{"formula": "Sn₈AlPd₄₀Sc₇", "sg": "#139", "xc": "r²SCAN", "net spin moment [μB per atom]": 0.0}
{"formula": "SnPdS", "sg": "#29", "xc": "r²SCAN+rVV10", "calculated band gap [eV]": 0.2}
{"formula": "VScO₄", "sg": "#12", "xc": "r²SCAN+rVV10", "V/N [A^3/atom]": 12, "experimental value": "VScO4 (I41/amd): volume 11.72 Å³/atom (diffraction)"}
{"formula": "BiSnRh₄", "sg": "#31", "xc": "r²SCAN+rVV10", "V/N [A^3/atom]": 16}